inverse Heusler Fe₂CoSi / DFT-PBEsol / magnetic moment 1.22 μ_B/atom; vs observed: saturation moment per atom 1.22 μB (polycrystal, 5 K, SQUID magnetometry at 5 T)
Ga₂Al₂NP₃ in P3m1, No. 156 / SevenNet-0 (machine-learned potential) / elastic tensor component C44 35.27 GPa / Hill-averaged Poisson ratio 0.352 / empirically estimated Vickers hardness 4.473 GPa / vL (polycrystal) 6.162 km/s / speed of sound (shear waves, polycrystal) 2.942 km/s / Debye temperature from elastic wave velocities 374.4 K
Zr₄RhCu in Cmmm, No. 65 / DFT-r2SCAN / heat of formation -0.38 eV atom⁻¹
In₂Al₂PAs₃ in Cmm2, No. 35, (001) biaxial strain, ε = +1.5% / PBEsol+D3(BJ) / computed energy band gap 1.00 eV
K₆OSe₂ in P3̄m1, No. 164 / TASK / absorption edge at α = 10 μm⁻¹ 5.447 eV / power reflection coefficient at 589 nm 6.347 % / refractive index at 589 nm 1.673 / extinction coefficient at 589 nm 0.000 / refractive index at 193 nm 2.333 / extinction coefficient at 193 nm 0.343
Y₂Mo₂O₇ pyrochlore, at 10 gigapascals / DFT-HSE06 / magnetic moment 0.36 μ_B/atom
TaCoIrAl₅ in P2, No. 3, atomic ordering with P2 symmetry / DFT-HSE06 (remark: doubtful: it includes the strain energy of another functional's geometry) / heat of formation -0.35 eV atom⁻¹
Rb₂NiF₅ in P4/mmm, No. 123, alternating spin-up and spin-down (001) planes / DFT-HSE06 / magnetic moment 0.00 μ_B/atom
C₂H₆Cd in P2₁/c, No. 14 / DFT (LDA) / average volume per atom 9.1 Å³/atom; vs observed: volume 11.16 Å³/atom (150 K, diffraction)
Fe₅Co₂ in C2/m, No. 12 / DFT (LDA) / magnetic moment 2.24 μ_B/atom
Ge₂MnSe₄ in C2/m, No. 12, parallel spin alignment / DFT-PBEsol / magnetic moment 0.47 μ_B/atom
C₃H₂₀N₄O₁₀ in Fmm2, No. 42, at 3 gigapascals / HSE06+D3(BJ) (remark: doubtful) / harmonic average of the effective mass of holes over crystal directions 5.201 m_e